{"compound": "Ag2 S3 Sn1 Te1 Zn1", "space_group": "#8", "method": "r2SCAN+rVV10", "volume [Å³ per atom]": 24.4}
{"compound": "Ag2 Hg2 Nb3 O10 Sr2", "space_group": "#65", "method": "r2SCAN+rVV10", "volume [Å³ per atom]": 15.3}
{"compound": "As2 Te2 W1", "space_group": "#160", "method": "r2SCAN+rVV10", "volume [Å³ per atom]": 25.6}
{"compound": "S1 V1", "space_group": "#63", "method": "r2SCAN+rVV10", "volume [Å³ per atom]": 15.7, "measured": "S1 V1 (P63/mmc): volume = 14.21 Å³/atom (diffraction)"}
{"compound": "F5 K1 Pb2", "space_group": "#14", "method": "r2SCAN meta-GGA", "volume [Å³ per atom]": 17.1}
{"compound": "Zr2Nb7Pb", "space_group": "R-3m", "method": "r2SCAN meta-GGA", "volume [Å³ per atom]": 19.5}
{"compound": "In3 O1", "space_group": "#166", "method": "r2SCAN meta-GGA", "volume [Å³ per atom]": 21.5}
{"compound": "As4 Be1 Cd1 Ge2", "space_group": "#82", "method": "HSE06 hybrid DFT", "volume [Å³ per atom]": 22.4}
{"compound": "ScZrMoTc3", "space_group": "R3m", "method": "r2SCAN meta-GGA", "volume [Å³ per atom]": 17.2}
{"compound": "Hf1 O2", "space_group": "#60", "system": "no spin", "method": "HSE06 hybrid DFT", "volume [Å³ per atom]": 12.3, "measured": "Hf1 O2 (P21/c): volume = 11.53 Å³/atom (diffraction)"}
{"compound": "As1 Hg1 P1", "space_group": "#160", "method": "r2SCAN+rVV10", "volume [Å³ per atom]": 24.8}
{"compound": "Bi2 Na3 Sn1", "space_group": "#12", "method": "r2SCAN+rVV10", "volume [Å³ per atom]": 27.6}